Computed values

LiO (P2₁/c, monoclinic) by a learned potential, on a structure that the potential relaxed and DFT didn't → volume by a learned potential, on a structure that it relaxed and DFT didn't 8.53 Å³ per atom, formation energy by a learned potential, on a structure that it relaxed and DFT didn't -1.624 eV per atom, energy above rivals by a learned potential, on a structure that it relaxed and DFT didn't 20 meV per atom [experiment: Li2O2 (P63/mmc): formation enthalpy -633 kJ/mol, or -1.64 eV/atom (298 K); LiO (P63/mmc): volume 8.47 Å³/atom (diffraction)]
Th2N2Se (P-3m1) by PBE → volume 20.4 Å³/atom
ZnRhF7 (Imma) by PBE → formation energy -1.70 eV/atom
Ca₂PN₃ (Cmc2₁, orthorhombic) by r2SCAN → density 3.08 g/cm³, energy above competing phases 99 meV/atom, cohesive energy 4.88 eV/atom
Cu₂HfTeS₂ (C2/m, monoclinic) by HSE06 → theoretical band gap 0.25 eV
TlAu(NO2)2 (P-1) by r2SCAN → magnetic moment 0.00 μB/atom
ordered Na₀.₅Li₀.₅OsO₃ (Pc, monoclinic) by r2SCAN → largest atomic moment 1.04 μB, magnetisation 0.00 T
GaCrO₃ (R3c, rhombohedral) by PBE → largest atomic moment 2.42 μB, magnetisation 0.70 T, lead of parallel spins over the best other order 8 meV per magnetic atom
LiYScIr (F-43m) by r2SCAN → formation energy -0.61 eV/atom
TlV5Se8 (Cm) by r2SCAN → density 6.08 g/cm³, energy above competing phases 4 meV/atom, cohesive energy 4.21 eV/atom
HfMnSi (P6̄2m, hexagonal) by r2SCAN → volume 15.7 Å³/atom
Sr₄Hf₃O₁₀ (I4/mmm, tetragonal) by PBE → magnetic moment 0.00 μB/atom
AgIO3 (P21/c) by r2SCAN → volume 15.9 Å³/atom [experiment: AgIO3 (Pca21): volume 15.94 Å³/atom (diffraction)]
RbNbO₃ (R3m, rhombohedral) by r2SCAN+U → volume 13.7 Å³/atom [experiment: RbNbO3 (P-1): volume 17.27 Å³/atom (diffraction)]
WOsB (Pnma, orthorhombic) by PBE → density 17.69 g/cm³, cohesive energy 7.90 eV/atom, states at Fermi level 0.44 per eV per atom
Na₂Ag₂SnO₄ (C2/m, monoclinic) by r2SCAN → density 5.38 g/cm³, energy above competing phases 145 meV/atom, cohesive energy 3.69 eV/atom
Fe2GeO5 (P-1) by r2SCAN+U → magnetic moment 0.00 μB/atom
KCuO (I4/mmm, tetragonal) by HSE06 → theoretical band gap 2.93 eV
Ti2CO2 (R-3m) by r2SCAN+rVV10 → magnetic moment 0.00 μB/atom
CuCrVO₅ (C2/c, monoclinic) by a study of an altermagnet's splitting in HSE06 (with r2SCAN's k-mesh correction) (remark: from a coarse k-mesh) → mean altermagnetic splitting in HSE06 0.073 eV
beta-WB (Cmcm) by PBE → density 15.40 g/cm³, energy above competing phases 14 meV/atom, cohesive energy 7.68 eV/atom, states at Fermi level 0.42 per eV per atom [experiment: density 16 g/cm³ (β); WB (tetragonal, I41/amd): cohesive energy 7.73 eV per atom (atomization energy from thermochemical data at 298 K)]
Mo2CoP2 (Pnma) by r2SCAN → volume 13.3 Å³/atom
SrLu₂ThO₆ (Pmc2₁, orthorhombic) by r2SCAN → magnetic moment 0.00 μB/atom
Cr2Os3O10 (P42/mnm) by r2SCAN+U → volume 10.5 Å³/atom